wurtzite CdSe [P63mc], (10-10) surface, 11.2 Å film; GGA-PBEsol; ionization potential 5.68 eV [experiment: CdSe (P63mc): ionisation energy = 6.62 eV (photoemission)]
Li4C2PN3 (110) surface [Amm2], slab thickness = 4.0 Å; GGA-PBEsol; ionization potential 4.94 eV
3R-MoSe2, two-dimensional structure, 4 monolayers; TPSS (remark: doubtful); ionization potential 5.02 eV
ZrO2 (100) surface [P42/nmc], slab thickness = 16.3 Å; GGA-PBE; ionization potential 5.67 eV
B1 CaSe (110) surface, slab thickness = 6.2 Å; GGA-PBEsol; ionization potential 4.00 eV
HfSn3Se8 [P-3m1], two-dimensional structure, 1-layer; optB88-vdW; ionization potential 6.20 eV
Al5PAs3Sb (010) surface [Imm2], slab thickness = 6.1 Å; r²SCAN (remark: doubtful: the cell's symmetry or starting geometry may have kept it from a lower structure); ionization potential 5.14 eV
Sn2Si3C4Ge [P3m1], (11-20) surface, 3.4 Å film; DFT-LDA; ionization potential 4.82 eV
AlSb, (11-20)-oriented slab, thickness of about 11 Å, with substitution of the outermost Sb by As; DFT-LDA; ionization potential 5.42 eV
CdZnSSe (11-20) surface [R3m], slab thickness = 6.0 Å; GGA-PBEsol; ionization potential 5.82 eV
Li3GaAl2O6 (100) surface [C2/m], slab thickness = 8.7 Å; GGA-PBEsol; ionization potential 5.08 eV
Mg2CdZnO4 (010) surface [Cm], slab thickness = 8.4 Å; r²SCAN; ionization potential 5.86 eV
β-LiGaO2 (100) surface, slab thickness = 5.4 Å; PW91; ionization potential 5.97 eV
Bi2Sb2S3Te3, sheet; PBE+D4; ionization potential 5.39 eV
wurtzite Si0.5Ge0.5 (10-10) surface [P63mc], d_slab = 13.5 Å, hydrogen termination; AM05; ionization potential 4.20 eV
Ga2PAs [P3m1], (11-20) surface, 5.9 Å film; PBE0@PBE; ionization potential 6.20 eV